Calculated properties

## m-zirconium dioxide, substitutional Ti on the Zr site, 1-in-8 replacement
DFT-LDA results
cell length a: 5.049 Å
lattice constant b: 5.141 Å
c-axis length: 5.222 Å
average bond length at the dopant site (7 nearest neighbors): 2.064 Å
per-atom volume change ΔV/V0: -1.962 %

## tetragonal strontium tungstate, substitutional vanadium on the W site, 1-in-4 replacement
HSEsol results
calculated largest gap near EF: 4.003 eV
calculated energy separation between the highest filled and lowest empty states: 0.745 eV
total spin magnetic moment of the cell: 1 μB
largest single-site spin moment (m_max): 0.254 μB

## Cd4AuAg3Sb4 (P-43m)
DFT (PBE) results
remark: doubtful: the cell and its end members may not have kept one structure
enthalpy of mixing ΔH_mix from the F-43m end members AuCdSb and AgCdSb: 1.516 meV atom⁻¹

## 1T-HfS2 (P-3m1), sheet, 2 layers
HSE06@PBE results
calculated minimum direct band gap: 3.055 eV

## matlockite-type BaFCl (P4/nmm)
SevenNet-l3i5+D3(BJ) (machine-learned potential) results
cell volume per atom: 23.6 Å³ per atom
expt.: volume = 23.25 Å³/atom (diffraction)

## Pt (platinum) (Fm-3m), (001) facet, 7.9 Å thin film
r2SCAN+SOC results
E_vac − EF: 5.64 eV
expt.: Pt (fcc, Fm-3m): work function = 5.65 eV (polycrystal)

## ordered PbTe0.5Se0.5 (P4/mmm)
PW91 results
remark: doubtful: the cell and its end members may not have kept one structure
enthalpy of mixing ΔH_mix from the Fm-3m end members PbSe and PbTe: 30.76 meV atom⁻¹

## Sb6STe8 (P-1), neutral Sb vacancy (next to 6 Te), 30-atom host supercell, chemical potentials taken from the elemental phases
PBE+D3(BJ) results
remark: doubtful
ΔEf: 1.45 eV

## LaB2O4Br (P-1)
r2SCAN meta-GGA results
harmonic mean of the directional hole effective masses: 1.571 m0

## NiPtCo2Si4 (Pm), substitutional Al on the Si site (site 1 of 4), with 12.5% aluminum
DFT (PBEsol) results
density of states within about 0.4 eV of the Fermi energy: 0.347 states/eV per atom

## MoS2 (molybdenum disulphide), substitutional Nb on the Mo site in a sheet, 1-in-12 replacement
DFT (PBE) results
remark: doubtful
total spin magnetic moment of the cell: 0.464 μB
largest single-site spin moment (m_max): 0.035 μB

## Nb2CP (P63/mmc), Sc substituting for Nb, 1 in 16
PET-OMAD-S (machine-learned potential) results
energy of substitution: -0.63 eV

## ordered InP0.2As0.8 (R3m)
DFT (PBEsol) results
remark: doubtful
C44: 23.49 GPa
Poisson's ratio (Hill): 0.304
Vickers hardness (empirical model): 3.922 GPa
polycrystalline longitudinal sound velocity: 4.120 km s⁻¹
transverse elastic wave velocity in the polycrystal: 2.187 km s⁻¹
θD from elastic constants: 240.6 K

## Ga3PAs2 (P3m1), (11-20) surface, 9.9 Å film
PET-OMat-S (machine-learned potential) results
surface energy per unit area: 0.58 J/m²

## bcc niobium, (111) facet, 6.7 Å thin film
DFT (PBEsol) results
surface energy per unit area: 2.66 J/m²
expt.: Nb (Im-3m): mean surface energy = 2.1 J/m² (high temperature, printed temperature unit doubtful)

## ordered Ga0.5Al1.5O3 (R-3), (11-20) facet, 9.8 Å thin film
r2SCAN meta-GGA results
nearest-neighbor distance averaged over all atoms: 1.799 Å
separation of the film's two opposite outermost atomic planes: 9.392 Å
minimum interatomic distance: 1.690 Å